DFT results

* LuO6Sc3 (R-3): r2SCAN (remark: doubtful) hole mass (harmonic mean over directions) 1.280 m_e
* tantalum monoboride (Fm-3m), constrained to the TaC lattice: MS1 density of states within about 0.2 eV of the Fermi level 0.166 states/eV per atom, mean Fermi velocity 6.982 10⁵ m/s
* CFTS (Fmm2): PBEsol volume 19.0 Å³ per atom [expt.: Cu2FeSnS4 (P-42m): volume = 19.84 Å³/atom (diffraction)]
* HgMgP4Pb2 (I-4), constrained to the MgHgSn2P4 lattice: HSE06 calculated smallest direct gap 0.581 eV